Simulation summary

r2SCAN+rVV10 predicts that MgZnTi$_{2}$O$_{6}$ (space group R3) has a volume per atom of 10 Å3/atom.
r2SCAN meta-GGA predicts that YMn2Ge2 (space group I4/mmm) has a volume magnetization μ$_{0M}$ of 0.00 T and an absolute DOS spin polarization at E$_{F}$ of 0.00 %.
the study of adsorption in HSE06+D4 (starting from r2SCAN's structures) gives a (111)-oriented NiRhAs surface (space group P4/nmm) an O adsorption energy (HSE06+D4) of 0.94 eV, a N adsorption energy (HSE06+D4) of 0.53 eV and a HSE06-D4 adsorption energy of N relative to that of O of -0.41 eV.
HSE06 hybrid DFT predicts that Sc6TeO12 (space group R-3) has a calculated minimum direct energy gap of 5.40 eV.
r2SCAN+U predicts that LiTiVO$_{4}$ (space group P4$_{3}$22) has a modulus of rigidity (G) of 73 GPa and a Young's modulus of 185 GPa.
r2SCAN meta-GGA gives LiSr$_{2}$Ga$_{7}$ (space group P$\bar{4}$m2) a formation energy from the elements of -0.5 eV atom⁻¹.
r2SCAN meta-GGA predicts that Na$_{2}$AgF$_{4}$ (space group P2$_{1}$/c) has a formation energy from the elements of -2.3 eV atom⁻¹.
r2SCAN+U gives CuMnVO$_{4}$ (space group Cmcm) a volume per atom of 12 Å3/atom. In experiments on it, the volume is 11.67 Å³/atom (293 K, diffraction).
r2SCAN meta-GGA gives a (310)-oriented Sc$_{2}$GeO$_{5}$ surface (space group C2/c) an E$_{surf}$ of 1.1 J/m2.
HSE06 hybrid DFT gives Sn$_{5}$W$_{8}$O$_{22}$ (space group P6$_{3}$/m) a calculated minimum direct energy gap of 2.40 eV.
r2SCAN+rVV10 gives CaPtSb (space group Pnma) a volume per atom of 22 Å3/atom.
the study of adsorption in HSE06+D4 (starting from r2SCAN's structures) gives a (11$\bar{2}$0)-oriented ordered Ga$_{0.5}$Al$_{0.5}$Sb surface (space group R3m) (remark: at this coverage) a H adsorption energy (HSE06+D4) of 0.42 eV.